Computed values

At the SevenNet-0 (machine-learned potential) level, W2MoN3 in Imm2 shows a lowest optical phonon frequency at Γ (imaginary shown as negative) of 64.35 cm⁻¹.
According to PET-MAD-S 1.6 (machine-learned potential), Hg$_4$SSe$_3$ in Cm, no. 8 has a lowest optical phonon frequency at Γ (imaginary shown as negative) of 19.39 cm⁻¹.
At the MACE-MPA-0 (machine-learned potential) level, IrRuGeSi in P4mm, no. 99 shows a lowest optical phonon frequency at Γ (imaginary shown as negative) of 30.69 cm⁻¹.
At the PET-OMAD-S (machine-learned potential) level, Ga$_3$AlSbP$_3$ in R3m, no. 160 shows a lowest optical phonon frequency at Γ (imaginary shown as negative) of 76.37 cm⁻¹.
According to PET-MAD-S 1.6 (machine-learned potential), Ru$_5$Nb$_2$Ta$_3$ in P4/mmm, no. 123 (remark: doubtful: it relaxed to a cell whose proportions differ from the given one's by over 8%) has a lowest optical phonon frequency at Γ (imaginary shown as negative) of 44.20 cm⁻¹.
According to MACE-MPA-0 (machine-learned potential), TiFe3N in Pm-3m has a lowest optical phonon frequency at Γ (imaginary shown as negative) of 89.47 cm⁻¹.
At the PBEsol level, a sheet of PtSe2 (+1% uniaxial strain in its plane, at right angles to a shortest lattice vector, other dimensions held) shows a lowest optical phonon frequency at Γ (imaginary shown as negative) of 176.8 cm⁻¹.
According to SevenNet-l3i5 (machine-learned potential), LaScO$_3$ in R32, no. 155 has a lowest optical phonon frequency at Γ (imaginary shown as negative) of 100.6 cm⁻¹.
At the PET-OMAD-S (machine-learned potential) level, silicon-XII (P = 2.5 GPa) shows a lowest optical phonon frequency at Γ (imaginary shown as negative) of 114.9 cm⁻¹.
At the PET-MAD-S 1.6 (machine-learned potential) level, MgCu3S3Se in Pm shows a lowest optical phonon frequency at Γ (imaginary shown as negative) of 64.36 cm⁻¹.
At the SevenNet-0 (machine-learned potential) level, Ta$_3$Cr$_2$TiC$_6$ in P3, no. 143 shows a lowest optical phonon frequency at Γ (imaginary shown as negative) of 80.04 cm⁻¹.
At the r2SCAN level, Al$_4$PAs$_2$Sb in Pmm2, no. 25 shows a lowest optical phonon frequency at Γ (imaginary shown as negative) of 75.32 cm⁻¹.
According to PET-OMat-S (machine-learned potential), Zn2SSe in R3m has a lowest optical phonon frequency at Γ (imaginary shown as negative) of 61.41 cm⁻¹.
According to PBEsol, a sheet of HfSSe has a lowest optical phonon frequency at Γ (imaginary shown as negative) of -25.97 cm⁻¹.
According to optB88-vdW, 1T-TiSe2 in P-3m1 has a lowest optical phonon frequency at Γ (imaginary shown as negative) of 115.8 cm⁻¹.
At the PBE+D3(BJ) level, W$_4$SeS$_7$ in R3m, no. 160 (+0.5% isotropic strain within the (0001) plane) shows a lowest optical phonon frequency at Γ (imaginary shown as negative) of 124.5 cm⁻¹ and a mean electronic dielectric constant ε$_∞$ of 12.06.
At the PBE+D3(BJ) level, HfPtS2Se2 in Pm (-3% uniaxial strain along [010]) shows a lowest optical phonon frequency at Γ (imaginary shown as negative) of 77.92 cm⁻¹.
At the PET-OMat-S (machine-learned potential) level, HfMoS$_4$ in Cmmm, no. 65 shows a lowest optical phonon frequency at Γ (imaginary shown as negative) of 50.00 cm⁻¹.
According to GFN1-xTB (tight binding), Nb$_2$SSe$_3$ in P3m1, no. 156 has a lowest optical phonon frequency at Γ (imaginary shown as negative) of -38.27 cm⁻¹.
According to MACE-MPA-0 (machine-learned potential), NbPb$_2$ScO$_6$ in Amm2, no. 38 has a lowest optical phonon frequency at Γ (imaginary shown as negative) of 42.47 cm⁻¹.
At the PBEsol level, ZnMgO$_2$ in R3m, no. 160 (P = 2 GPa) shows a lowest optical phonon frequency at Γ (imaginary shown as negative) of 113.9 cm⁻¹ and a mean electronic dielectric constant ε$_∞$ of 3.843.
At the LDA level, ideal β-cristobalite germanium oxide in Fd$\bar{3}$m, no. 227 shows a lowest optical phonon frequency at Γ (imaginary shown as negative) of -147.0 cm⁻¹, a mean electronic dielectric constant ε$_∞$ of 2.356, a directionally averaged long-wavelength refractive index of 1.535 and a birefringence Δn (n$_e$ − n$_o$) of 0.000. Measurements on GeO2 (P42/mnm) find an electronic permittivity of 4.4 (along c). Measurements on GeO2 (amorphous) find a refractive index of 1.571. Measurements on GeO2 (hexagonal, P3121) find a size of the birefringence of 0.04.
At the rigid-ion Morse (force field) level, SnZrSrCaO$_6$ in P4/mmm, no. 123 shows a lowest optical phonon frequency at Γ (imaginary shown as negative) of -68.29 cm⁻¹.
At the PBE level, Ba2ZrTiO6 in Amm2 (+2% biaxial strain in the (100) plane) shows a lowest optical phonon frequency at Γ (imaginary shown as negative) of 72.27 cm⁻¹.
At the SevenNet-l3i5 (machine-learned potential) level, GaInSc$_2$O$_6$ in P$\bar{6}$m2, no. 187 shows a lowest optical phonon frequency at Γ (imaginary shown as negative) of -100.4 cm⁻¹.
At the MACE-MPA-0+D3(BJ) (machine-learned potential) level, ZrSe2 in P-3m1 (-1% uniaxial strain along [1-100]) shows a lowest optical phonon frequency at Γ (imaginary shown as negative) of 133.3 cm⁻¹.
At the SevenNet-0 (machine-learned potential) level, Al$_6$AsSb$_5$ in P3m1, no. 156 shows a lowest optical phonon frequency at Γ (imaginary shown as negative) of 30.21 cm⁻¹.
At the PBE level, Al$_2$PAs in R3m, no. 160 (+3% uniaxial deformation along [0001]) shows a lowest optical phonon frequency at Γ (imaginary shown as negative) of 93.96 cm⁻¹.
According to LDA, AlInPt in F$\bar{4}$3m, no. 216 (+2.4% isotropic strain within the (001) plane) has a lowest optical phonon frequency at Γ (imaginary shown as negative) of 156.6 cm⁻¹.
At the MEAM (force field) level, MnFeCo6 in P4/mmm shows a lowest optical phonon frequency at Γ (imaginary shown as negative) of 136.1 cm⁻¹.
At the GFN1-xTB (tight binding) level, Al$_4$PAs$_3$ in R3m, no. 160 shows a lowest optical phonon frequency at Γ (imaginary shown as negative) of 39.82 cm⁻¹.
According to PET-OMAD-S (machine-learned potential), TaW in Cmmm has a lowest optical phonon frequency at Γ (imaginary shown as negative) of 125.0 cm⁻¹.